DFT results

1. Ba<sub>4</sub>La<sub>3</sub>YTe<sub>8</sub> [R-3m, No. 166], Ca-for-Ba substitution (Ca<sub>Ba</sub>) (site 1 of 2), substitution level 1/8: PET-OMat-S (machine-learned potential) substitution energy 0.75 eV
2. Ir4Rh [R-3m], (10-11) surface, 7.0 Å film: HSE06 (remark: doubtful: it includes the strain energy of another functional's geometry) surface energy 3.14 J/m2
3. Pt<sub>3</sub>Ag [P-6m2, No. 187], neutral Pt monovacancy (V<sub>Pt</sub>) (next to 3 Ag and 9 Pt), supercell of 36 atoms, under platinum-rich conditions: r2SCAN (remark: doubtful) formation energy 1.36 eV
4. K<sub>2</sub>TaSnO<sub>6</sub> [Fm-3m, No. 225], neutral O monovacancy (V<sub>O</sub>), periodic cell with 30 atoms: HISS density of states within about 0.4 eV of the Fermi level 0.221 states/eV per atom
5. FeCo<sub>3</sub>Ni<sub>3</sub> [P6<sub>3</sub>/m, No. 176], neutral antisite Ni on the Co sublattice (Ni<sub>Co</sub>), periodic cell with 28 atoms: HSE12s (remark: doubtful: the cells may be in different spin or electronic states, so their differences needn't come from the stated change) density of states within about 0.4 eV of the Fermi level 0.233 states/eV per atom, spin polarisation near the Fermi level -13.20 %, net spin moment of the cell 47.74 μB, largest spin moment on one atom 3.524 μB
6. HfZrNiGeSi [Cm, No. 8]: SevenNet-l3i5 (machine-learned potential) volume 16.3 Å³/atom
7. Cs<sub>2</sub>NaCrF<sub>6</sub> [Fm-3m, No. 225], (110) face, 6.1 Å thin film: r2SCAN surface energy 0.42 J/m2
8. L12 ZrAl<sub>3</sub>, Ta-for-Zr substitution (Ta<sub>Zr</sub>), substitution level 1/8: HSE06 (remark: doubtful: it includes the strain energy of another functional's geometry) substitution energy 1.43 eV
9. Fr4OCl2 [I4/mmm]: PET-MAD-S 1.6 (machine-learned potential) (remark: without LO-TO splitting) highest zone-center phonon frequency 173 cm-1
10. Ta<sub>5</sub>Te<sub>2</sub>, Sb-for-Ta substitution (Sb<sub>Ta</sub>) (next to 13 Ta and 1 Te) in a sheet, substitution level 1/20: PBEsol (remark: doubtful) work function 4.06 eV
11. CoFe [P-6m2, No. 187], neutral Fe monovacancy (V<sub>Fe</sub>), periodic cell with 36 atoms: r2SCAN+rVV10 density of states within about 0.4 eV of the Fermi level 0.940 states/eV per atom, spin polarisation near the Fermi level -71.48 %, net spin moment of the cell 79.1 μB, largest spin moment on one atom 2.853 μB
12. chalcopyrite CdSnAs2 [I-42d], Mo substituting for Sn, 1 in 8: HSE06 theoretical widest gap near the Fermi level 0.572 eV, theoretical gap between filled and empty levels 0.572 eV, net spin moment of the cell 2 μB, largest spin moment on one atom 1.647 μB; vs experiment: undoped CdSnAs2 (I-42d): band gap = 0.22 eV (polycrystal, 98% dense, thermal activation of high-temperature resistivity)
13. NiAuSn<sub>2</sub> [Pmmn, No. 59]: r2SCAN lattice constant a 3.920 Å, lattice constant b 4.516 Å, lattice constant c 9.027 Å, density 10.25 g/cm³, mean distance to the nearest neighbour 2.637 Å, shortest distance between two atoms 2.592 Å
14. TaIrAl [P-62m, No. 189], neutral antisite Al on the Ta sublattice (Al<sub>Ta</sub>), 27 atoms per supercell, pure elements as reference: rev-vdW-DF2 (remark: doubtful: it includes the strain energy of another functional's geometry) formation energy -0.14 eV
15. Cd<sub>2</sub>STe [Pmn2<sub>1</sub>, No. 31], (100) face, 10.9 Å thin film: PBEsol electron affinity 4.14 eV
16. In<sub>2</sub>GaAl<sub>2</sub>BAs<sub>6</sub> [Cm, No. 8]: PET-OMAD-S (machine-learned potential) volume 22.7 Å³/atom